Calculated properties

formula	space group	method	high-frequency dielectric constant ε$_{∞}$ (r2SCAN)	observed
K2NiF4-type Rb$_{2}$MgF$_{4}$	-	DFT (r2SCAN)	2.07	-
TlBiS2	R3m	DFT (r2SCAN)	11.54	-
Cs$_{2}$AgPS$_{4}$	C2	DFT (r2SCAN)	3.71	-
ThAg$_{2}$As$_{2}$	P$\bar{3}$m1	DFT (r2SCAN)	15.36	-
BaPbBr2F2	P4mm	DFT (r2SCAN)	3.92	-
Mg2Si	Fm-3m	DFT (r2SCAN)	12.77	electronic permittivity 13.3 (300 K, quoted from Madelung's handbook)
Ag3PS4	Cm	DFT (r2SCAN)	6.51	-
cubic indium zinc sulfide	-	DFT (r2SCAN)	6.52	ZnIn2S4 (layered): electronic permittivity 6 (in the basal plane, 300 K, infrared)